compound & space group & case & functional & remark & result & experimental value \\
\hline
Al1 Cs2 F6 Na1 & No. 225 & - & CHGNet 0.3.0 (machine-learned potential) & - & bulk elastic modulus 44 GPa & - \\
Cd2 P2 Pb1 & No. 115 & - & vdW-DF-cx & - & electronic density of states near the Fermi level (within about 0.2 eV) 0.463 states/eV per atom & - \\
Na2La2Si3O10 & I4/mmm & - & DFT (r2SCAN) & - & volume 10.7 Å^3/atom & - \\
Mo1 S2 Se2 W1 & No. 156 & +4.5% equibiaxial strain in (0001) & PBE+D3(BJ) & without LO-TO splitting & highest-frequency Γ mode without LO–TO splitting 417 cm⁻¹ & - \\
Al1 Lu1 O3 & No. 194 & - & DFT-PBEsol & - & theoretical minimum direct band gap 3.783 eV & - \\
Bi4 Cl1 O4 P1 & No. 12 & - & DFT-PBE & - & lattice parameter a 12.61 Å; lattice parameter b 3.885 Å; length of lattice vector c 8.140 Å; crystal density 8.227 g/cm3; mean nearest-neighbour distance 2.405 Å; angle β between the conventional lattice vectors a and c 101.9 deg & - \\
PdNiGe & P4/nmm & -1.5% biaxial strain in the (001) plane & DFT-PBE & - & volume 13.7 Å^3/atom & - \\
B1 Ta1 & No. 225 & - & DFT-PBE & - & electronic density of states near the Fermi level (within about 0.2 eV) 0.190 states/eV per atom; average band velocity magnitude at EF 6.175 10⁵ m/s & - \\
ThCr2Si2-type LaCo2P2 & - & - & DFT-PBE & - & electronic density of states near the Fermi level (within about 0.2 eV) 0.689 states/eV per atom; spin polarisation in the vicinity of the Fermi level 41.59 %; largest atomic spin magnetic moment 0.427 μB & ordered moment 0.4 μB (tetragonal, for Co) \\
Hf6 N7 Zr1 & No. 12 & +2.4% equibiaxial strain in (001) & DFT (r2SCAN) & - & lattice parameter a 10.87 Å; lattice parameter b 3.266 Å; length of lattice vector c 9.476 Å; crystal density 12.52 g/cm3; mean nearest-neighbour distance 2.243 Å; shortest center-to-vertex distance in the Hf coordination polyhedron 2.217 Å & - \\
MgHg5S3Se3 & P3m1 & - & DFT-PBE & - & crystal density 6.684 g/cm3; mean nearest-neighbour distance 2.605 Å; lattice parameter a 4.303 Å; length of lattice vector c 21.08 Å; mean bond length between the Hg site and its 4 nearest neighbours 2.657 Å & - \\
Cu1 Fe1 Mg14 O16 & No. 123 & - & DFT (LDA) & - & volume 9.0 Å^3/atom & - \\
Co2 Ru1 Ta1 & No. 123 & +1.8% [110]/[001] shear strain & DFT-PBE & without LO-TO splitting & highest-frequency Γ mode without LO–TO splitting 234 cm⁻¹ & - \\
Sr3GaPO7 & P63mc & on the lattice of Ba3GaPO7 & DFT-PBE & - & theoretical minimum direct band gap 2.873 eV & - \\
Au1 Bi1 O7 P2 & No. 5 & - & PBE0@PBE & - & theoretical E_gap 5.26 eV & - \\
Nb1 Te4 W1 & No. 187 & biaxially strained by -3% in the (0001) plane, cell otherwise fixed & rev-vdW-DF2 & - & mean nearest-neighbour distance 2.758 Å; shortest center-to-vertex distance in the W coordination polyhedron 2.735 Å; longest W bond length in the first coordination shell 2.735 Å & - \\
Al1 As1 Ga1 Sb1 & No. 160 & - & PET-MAD-S 1.6 (machine-learned potential) & without LO-TO splitting & highest-frequency Γ mode without LO–TO splitting 329 cm⁻¹ & - \\
As1 Bi2 In2 Lu1 & No. 187 & P = 1 GPa & DFT (LDA) & - & ΔV/V0 -2.933 % & - \\
Co2PtAl & Pmmm & +0.8% biaxial strain in the (100) plane & DFT-PBE & - & net magnetization 0.65 Bohr magnetons per atom & - \\
C1 Mo1 N1 Nb1 & No. 156 & - & WC & - & theoretical E_gap 0.00 eV & - \\
Y2CuO4 & I4/mmm & - & MACE-MPA-0 (machine-learned potential) & - & volume 12.7 Å^3/atom & - \\
Bi1 Sb1 Te3 & - & two-dimensional (2D) nanosheet & PBE+D3(BJ) & - & ΔEf -0.09 eV/atom & - \\
chalcopyrite AgGaS2 & I-42d & - & DFT (r2SCAN) & - & crystal density 4.670 g/cm3; mean nearest-neighbour distance 2.353 Å; lattice parameter a 5.749 Å; length of lattice vector c 10.40 Å; minimum Ag–neighbor distance d_min 2.552 Å & density 4.72 g/cm³ (chalcopyrite, X-ray), a = 5.75, c = 10.29 Å (chalcopyrite, 298 K) \\
O2 Pb1 Se1 Zr1 & No. 99 & -2% equibiaxial strain in (100) & DFT-PBE & doubtful & effective mass of electrons 0.67 m_0 & - \\